formula & space group & system & functional & remark & result & observed \\
\hline
ordered Ge$_{0.5}$Si$_{0.5}$O$_2$ & C2, monoclinic & - & PBE & - & lattice constant a 5.169 Å; lattice constant b 8.802 Å; lattice constant c 8.530 Å; density 2.823 g/cm³; mean distance to the nearest neighbour 1.665 Å; β of the conventional cell 92.81 ° & - \\
Hf2Si2PI & P4mm & +1% uniaxial strain along [001] & PBEsol & - & energy relative to the unstrained cell 0.348 meV/atom; uniaxial stress, positive in tension 0.652 GPa & - \\
ordered Si$_{0.5}$Ge$_{0.5}$ & P$\bar{6}$m2, hexagonal & - & LDA & - & volume 20.7 Å³/atom & - \\
Ca$_2$Cl$_7$Rb$_3$ & I4/mmm, tetragonal & +2% biaxial strain in the (110) plane, other dimensions held & PBEsol & - & mean distance to the nearest neighbour 2.871 Å; shortest distance from Rb to its first shell of neighbours 3.270 Å; longest distance from Rb to its first shell of neighbours 3.853 Å & - \\
HfTi2GeO8 & Pmmm & - & SevenNet-l3i5 (machine-learned potential) & - & energy of formation -2.75 eV/atom & - \\
AsSbSe3 & R3m & - & LDA & - & energy of formation -0.17 eV/atom & - \\
SnGeSeS3 & P1 & -1.5% uniaxial strain along [001], other dimensions held & PBEsol & doubtful & hole mass (harmonic mean over directions) 0.496 m_e & - \\
PTa & I4$_1$md, tetragonal & -4.5% uniaxial strain along [100] & PBEsol & - & lattice constant c 11.46 Å; density 11.52 g/cm³; mean distance to the nearest neighbour 2.498 Å; shortest distance from Ta to its first shell of neighbours 2.493 Å; longest distance from Ta to its first shell of neighbours 2.521 Å; mean transverse strain 1.565 % & unstrained PTa (I41md): a = 3.317, c = 11.33 Å, density = 11.1 g/cm³ (given as specific gravity) \\
ordered Hf$_{0.2}$Zr$_{0.8}$S$_2$ & I4/m, tetragonal & - & PBEsol & - & volume 19.7 Å³/atom & - \\
MgNi$_2$O$_8$V$_2$ & P2$_1$/c, monoclinic & - & r²SCAN & - & net moment 0.31 μB/atom & - \\
Rb2PbSnBr6 & P4/mmm & - & PBE & - & energy of formation -1.29 eV/atom & - \\
LiS$_2$Sb & C2/c, monoclinic & +1.6% uniaxial strain along [010] & LDA & doubtful & energy relative to the unstrained cell 1.228 meV/atom; uniaxial stress, positive in tension 1.210 GPa & - \\
AsFMo & R3m, rhombohedral & +2.25% uniaxial strain along [1-100] & PBE+D3(BJ) & - & mean transverse strain -0.593 % & - \\
TaNbC2 & P4/mmm & -0.75% uniaxial strain along [110] & r²SCAN & - & volume 11.2 Å³/atom & - \\
MoReS2Se2 & P-6m2 & - & PBE+D3(BJ) & - & density of states within about 0.2 eV of the Fermi level 0.454 states/eV per atom; spin polarisation near the Fermi level 13.67 %; largest spin moment on one atom 0.409 μB & - \\
In$_2$P$_2$SbSc & P$\bar{6}$m2, hexagonal & - & LDA & - & density of states within about 0.2 eV of the Fermi level 0.396 states/eV per atom & - \\